Calculated properties

1. MgAl₂H₈ [P3̄m1], freestanding sheet, 3 monolayers: DFT (r2SCAN) E_vac − E_VBM 8.12 eV
2. ordered Hf₀.₇₅Zr₀.₂₅O₂ [Amm2]: DFT (PBEsol) theoretical max. energy gap near E_F 4.340 eV, theoretical occupied-unoccupied gap 4.340 eV
3. CsCl-type ScRu, niobium-for-scandium substitution, site fraction 1/16: DFT (PBEsol) lattice parameter along the a axis 3.166 Å, mean dopant–neighbour distance over the 8 closest atoms 2.678 Å, relative change in mean atomic volume -0.237 %
4. B2 PdCu [Pm-3m], (110) surface, 18.8 Å film: DFT (LDA) (remark: doubtful) density of states within about 0.2 eV of the Fermi energy 0.717 states/eV per atom
5. (100)-oriented Ti₂Cu surface [I4/mmm], film thickness 7.2 Å: DFT (PBEsol) density of states within about 0.2 eV of the Fermi energy 1.154 states/eV per atom
6. (0001)-oriented rhombohedral Bi surface [R3̄m], film thickness 11.6 Å: DFT (PBE) (remark: doubtful: it includes the strain energy of another functional's geometry) specific surface energy 0.15 J/m2; vs expt.: Bi (phase not stated): mean surface energy 0.55 J/m² (523 K)
7. PbMgSe2 [R-3m]: HSE06@PBE theoretical smallest direct gap 1.433 eV
8. (101̄0)-oriented NiAs-type PtSb surface, film thickness 14.6 Å: vdW-DF-C09 electron work function 4.57 eV
9. ThSc [P4/mmm]: DFT (r2SCAN) shear modulus (VRH average) 30.11 GPa, Young's modulus (Voigt–Reuss–Hill average) 76.27 GPa, ν_VRH 0.267, longitudinal wave velocity of the polycrystalline aggregate 3.426 km/s, S-wave velocity of the polycrystalline material 1.933 km/s, Debye temperature derived from elastic moduli 209.5 K
10. Hf₂TaC₃ [P3̄m1]: SevenNet-l3i5 (machine-learned potential) (remark: without LO-TO splitting) highest optical phonon frequency at Γ 624 1/cm
11. NaPt₃B [P6/mmm]: DFT (r2SCAN) lattice parameter along the a axis 5.554 Å, cell length c 5.541 Å; vs expt.: a = 5.547, c = 5.504 Å (diffraction)
12. YAlO₃ [R32]: PBE0@PBE theoretical max. energy gap near E_F 6.723 eV, theoretical occupied-unoccupied gap 6.723 eV
13. (001)-oriented AlPO₄ surface [P2₁], film thickness 4.5 Å: PBE+D3(BJ) E_vac − E_VBM 8.46 eV
14. TiSnO4 [Cmmm], (010) surface, 6.7 Å film: DFT (PBE) (remark: doubtful: it includes the strain energy of another functional's geometry) specific surface energy 0.50 J/m2
15. LuNiP [F4̄3m]: DFT (PBE) mean atomic volume 16.9 A^3/atom
16. YTaSe6 [Pm]: r²SCAN+D3(BJ) density of states within about 0.4 eV of the Fermi energy 0.244 states/eV per atom
17. In₃PAsSb [Imm2]: DFT (PBE) (remark: doubtful) Debye temperature derived from elastic moduli 224.0 K
18. Nb2CS2, P substituting for S in a sheet, 25% P: DFT (LDA) density of states within about 0.4 eV of the Fermi energy 0.360 states/eV per atom
19. ordered AlAs₀.₅P₀.₅ [P4̄m2], neutral aluminum on the arsenic site, 32-atom host supercell, chemical potentials taken from the elemental phases: DFT (PBEsol) formation energy E_f 3.91 eV
20. (001)-oriented ordered Hf₀.₅Zr₀.₅O₂ surface [P2₁/c], film thickness 8.1 Å: DFT (LDA) E_vac − E_VBM 6.67 eV
21. (101̄0)-oriented CuSe surface [P6₃/mmc], film thickness 10.1 Å: DFT (PBE) mean nearest-neighbour distance 2.552 Å, film thickness t from the outermost nuclear positions 8.976 Å, shortest interatomic distance 2.527 Å
22. rock-salt PbS: PET-OMat-S (machine-learned potential) bulk modulus 49 GPa; vs expt.: bulk modulus 52.9 GPa
23. (111)-oriented cubic Ag₂O surface [Pn3̄m], film thickness 11.1 Å: DFT (PBE) E_vac − E_VBM 5.07 eV
24. ordered In₀.₂₅Ga₀.₇₅Se₀.₇₅S₀.₂₅ [P3m1], lead-for-indium substitution, site fraction 1/4: PBE+D3(BJ) (remark: doubtful: the moment doesn't fit the electron count, so bands are partly filled on this k-mesh) total magnetic moment per cell 0.667 μB, maximum local spin moment 0.132 μB
25. (112̄0)-oriented ScAuGa surface [P6₃mc], film thickness 4.4 Å: DFT (PBE) electron work function 4.18 eV
26. InS [P6̄m2], freestanding sheet, 3 monolayers: HSEsol theoretical band gap 1.92 eV; vs expt.: bulk InS (Pnnm): band gap 1.9 eV (single crystal, 300 K, optical measurements)
27. LiCuS [P63/mmc], (11-20) surface, 5.8 Å film: DFT (PBE) specific surface energy 0.51 J/m2
28. (112̄0)-oriented Li₂IrReO₆ surface [R3̄], film thickness 5.1 Å: HSE06@PBE theoretical band gap 1.63 eV
29. (112̄0)-oriented TlNaF₂ surface [R3̄m], film thickness 3.5 Å: DFT (PBEsol) E_vac − E_VBM 5.96 eV
30. Mg [Fm-3m]: DFT (PBE) (remark: doubtful: the k-mesh, or the interpolation on it, may be too coarse) density of states within about 0.4 eV of the Fermi energy 0.437 states/eV per atom
31. InAlNSb [P3m1], neutral aluminum on the antimony site, supercell size: 36 atoms: DFT (PBEsol) average outward displacement of the defect's nearest neighbors -0.105 Å, largest displacement of a host atom 0.217 Å
32. Cs₄H₄Se₃SO₁₆ [P1]: DFT (PBEsol) E_form -1.32 eV/atom